Simulation summary

* monoclinic ordered In0.75Ga0.25S [No. 6]: GW (G0W0 from PBE) calculated electronic band gap 1.8 eV
* cubic cesium fluorosilicate [No. 225]: LAK mean atomic volume 19 Å³ per atom [experiment: volume 19.52 Å³/atom (diffraction)]
* orthorhombic HfSnO4 [No. 65], (1 0 0) face, 10.3 Å thick layer: PBE surface formation energy 1.0 J/m2
* tetragonal ordered Sn0.5Ge0.5O2 [No. 119], (1 0 0) face, 5.8 Å thick layer: rigid-ion Morse (force field) surface formation energy 1.6 J/m2
* In3Ga2As5 [I-4m2], (100) surface, 4.3 Å film: LDA electron affinity χ 4.1 eV
* tetragonal calcium molybdate [No. 88], (0 0 1) face, 8.3 Å thick layer: PBE E_vac − E_VBM 7.1 eV
* Ba4Zr2TiNbO12 [I4/mmm]: SevenNet-0 (machine-learned potential) B0 149 GPa
* kesterite Ag2ZnSiSe4: PBE formation enthalpy -0.4 eV atom⁻¹
* orthorhombic Sr3Fe2O5 [No. 71], (0 1 0) face, 7.6 Å thick layer: PBEsol mean nearest-neighbour distance 2.053 Å, vertical distance between the film's topmost and bottommost nuclei 6.106 Å, shortest nearest-neighbor distance 1.833 Å
* monoclinic HfZr3C2N2 [No. 5]: WC density of electronic states g(E) within roughly 0.4 eV on either side of the Fermi level 0.242 states/eV per atom
* orthorhombic Ta2WTiSi4 [No. 25], Sc dopant on a Ta site (ScTa) (next to 6 Si, 2 Ta and 4 W), 1 of 8 replaced: PBE a 3.055 Å, b lattice parameter 8.104 Å, unit-cell parameter c 5.025 Å, average nearest-neighbor distance at the 12-coordinate dopant site 2.841 Å, ΔV/V (per-atom volumes) 0.273 %
* monoclinic NbMoS4 [No. 8], 2D slab, thickness of 2 layers: PBE+D3(BJ) cleaving energy 0.6 J/m2